Simulation summary

monoclinic W₈NbTa₃ (Cm, no. 8) was studied in PET-OMAD-S (machine-learned potential), where its aggregate shear-wave velocity VS equals 2.276 km/s and its Debye temperature from elastic constants equals 300.0 K.

Within DFT-r2SCAN, a (0001)-oriented surface of rhombohedral Rh₃Ta (R3̄m, no. 166) (17.7 Å film) is found to have a ⟨dNN⟩ of 2.652 Å, a distance between the top and bottom atomic planes of the slab of 15.48 Å and a minimum atomic pair distance r_min of 2.587 Å.

Within DFT-r2SCAN, a (101̄0)-oriented surface of rhombohedral Ba₂NF (R3̄m, no. 166) (3.4 Å film) (remark: doubtful: the gap is so narrow that the bands may be crossed or inverted) is found to have a calculated smallest valence-to-conduction band gap at the same k-point of 0.655 eV.

tetragonal Zn₄IrSc₅ (P4/mmm, no. 123) was studied in DFT-PBEsol, where its lowest zone-center optical phonon frequency (negative if imaginary) equals 64.26 cm-1.

trigonal CaKSbI₆ (P312, no. 149) was studied in DFT-r2SCAN, where its average electron effective mass equals 1.12 m_e.

Within r2SCAN+SOC, a (100)-oriented surface of tetragonal AlAu₂Ti₅ (I4/mmm, no. 139) (10.0 Å film) (remark: doubtful: it includes the strain energy of another functional's geometry) is found to have a surface energy γ of 1.86 J/m^2.

A neutral Ga-on-As antisite in chalcopyrite GaAlAs2 (I-42d) (40-atom cell) was studied in rMS-RPBEl, where its total spin magnetic moment of the cell equals 1.921 μ_B and its maximum local spin moment equals 0.296 μ_B.

Within rev-vdW-DF2, Hf_Sc in cubic Cu₄RhSc (F4̄3m, no. 216) (1 in 4) is found to have an electronic DOS in a window of about ±0.4 eV centered on the Fermi energy of 0.626 states/eV per atom.

When SrTe (Fm-3m) is measured, the smallest direct gap is 3.6 eV (optical spectroscopy). hexagonal strontium monotelluride (SrTe) (P6₃/mmc, no. 194) was studied in evGW0@PBEsol, where its calculated smallest valence-to-conduction band gap at the same k-point equals 3.354 eV.

Cd_Si in cubic SiC₂N₄ (Pn3̄m, no. 224) (1 in 4) was studied in BLYP, where its total spin magnetic moment of the cell equals 1.912 μ_B and its maximum local spin moment equals 0.235 μ_B.

monoclinic Ga₈Ir₄FeMn (C2/m, no. 12) was studied in DFT-r2SCAN, where its atomic volume equals 15.0 Å³/atom.

Within DFT (LDA), tetragonal Zn₂Y₂Ca (P4/mbm, no. 127) is found to have an electronic DOS in a window of about ±0.2 eV centered on the Fermi energy of 1.256 states/eV per atom.

Within PBEsol+DMFT, a neutral Cu vacancy (4-fold site) in Mn3Cu3Se8 (R-3m) (28-atom cell) is found to have a long-time d-shell moment in the paramagnet (maximum over sites) of 3.329 μ_B and a largest instantaneous d-shell magnetic moment of 3.544 μ_B.

trigonal InNbHfC (P3̄m1, no. 164) was studied in SevenNet-0 (machine-learned potential), where its lowest zone-center optical phonon frequency (negative if imaginary) equals 35.34 cm-1.

Within DFT-r2SCAN, CaYS2 (P4/mmm) is found to have a unit-cell parameter a of 3.949 Å, a cell parameter along the c axis of 5.596 Å, a ρ_calc of 3.675 g/cm^3, a ⟨dNN⟩ of 2.792 Å and a minimum atomic pair distance r_min of 2.792 Å.

Within GAM, Br substituting for Se (site 3 of 3) in MgCd3Se3Te (P3m1) (1 in 12) is found to have a substitution energy E_sub of 0.22 eV.

monoclinic Ga₂AlIn₂As₄Sb (Cm, no. 8) was studied in B1WC, where its calculated energy gap equals 0.88 eV.

V_In× in triclinic In₄Ba₉N (P1̄, no. 2) (28-atom cell) was studied in DFT-PBEsol, where its electronic DOS in a window of about ±0.4 eV centered on the Fermi energy equals 0.985 states/eV per atom.

Va_V× (site 1 of 2) in rhombohedral HfV₂MgO₆ (R3, no. 146) (40-atom cell) was studied in DFT-r2SCAN, where its total spin magnetic moment of the cell equals 11 μ_B and its maximum local spin moment equals 1.599 μ_B.

Within DFT-r2SCAN, Hf2Ni3CuAl2 (P3m1) is found to have a unit-cell parameter a of 4.085 Å, a cell parameter along the c axis of 7.972 Å, a ρ_calc of 9.378 g/cm^3, a ⟨dNN⟩ of 2.492 Å and a minimum atomic pair distance r_min of 2.415 Å.

A neutral N interstitial in Th3N4 (R-3m) (28-atom cell) was studied in optB88-vdW (remark: doubtful: the moment doesn't fit the electron count, so bands are partly filled on this k-mesh), where its total spin magnetic moment of the cell equals 0.556 μ_B and its maximum local spin moment equals 0.112 μ_B.

Seᵢ× in trigonal Sn₃Ge₃Se₅Te (P3m1, no. 156) (36-atom cell) was studied in DFT-PBEsol, where its largest displacement magnitude among host-lattice atoms equals 0.755 Å.

Within EV93, a (001)-oriented surface of cubic FeLaF₆ (Fm3̄m, no. 225) (4.3 Å film) is found to have a calculated energy gap of 0.88 eV.

Within DFT-PBEsol, tetragonal Al₂Cu₄TiSc (I4₁/amd, no. 141) is found to have an elastic stiffness coefficient c33 of 175.9 GPa, an elastic stiffness coefficient c44 of 94.73 GPa, a ν_VRH of 0.299, a longitudinal acoustic velocity (polycrystalline average) of 5.970 km/s, an aggregate shear-wave velocity VS of 3.194 km/s and a Debye temperature from elastic constants of 443.1 K.

A (010)-oriented surface of monoclinic Ti₂FeSi₂ (C2/m, no. 12) (5.6 Å film) was studied in r2SCAN+rVV10, where its electronic DOS in a window of about ±0.2 eV centered on the Fermi energy equals 0.685 states/eV per atom, its spin polarization near the Fermi level equals -6.79 % and its maximum local spin moment equals 2.558 μ_B.

Within DFT-HSE06, a (100)-oriented surface of tetragonal MnSr₂TeO₆ (I4/m, no. 87) (5.6 Å film) (remark: not the ground state) is found to have a calculated energy gap of 2.29 eV.

Within DFT-r2SCAN, a (101)-oriented surface of tetragonal Mn₃B₂ (P4/mbm, no. 127) (6.4 Å film) (remark: doubtful) is found to have a WF of 4.26 eV.

Within MACE-MPA-0+D3(BJ) (machine-learned potential), Eu_La in monoclinic LuYLa₂O₆ (P2₁/c, no. 14) (1 in 8) is found to have a substitution energy E_sub of 1.55 eV.

Within DFT-PBEsol, tetragonal CdAgCsTe₂ (I4̄m2, no. 119) is found to have an elastic stiffness coefficient c13 of 15.33 GPa, an elastic stiffness coefficient c33 of 32.39 GPa, an elastic stiffness coefficient c44 of 2.56 GPa, a ν_VRH of 0.372, a longitudinal acoustic velocity (polycrystalline average) of 2.301 km/s and an aggregate shear-wave velocity VS of 1.040 km/s.

The (101) surface of BaMgAsH (P4/nmm) (11.9 Å film) was studied in DFT-HSE06, where its distance between the top and bottom atomic planes of the slab equals 11.19 Å and its minimum atomic pair distance r_min equals 2.525 Å.

Within DFT-r2SCAN, the (001) surface of Ti3TaMo8 (Immm) (4.8 Å film) is found to have a WF of 3.81 eV.

Within MACE-MPA-0 (machine-learned potential), Mg_Si in cubic bismuth orthosilicate (Bi₄Si₃O₁₂) (I4̄3d, no. 220) (1 in 6) is found to have a substitution energy E_sub of 5.16 eV.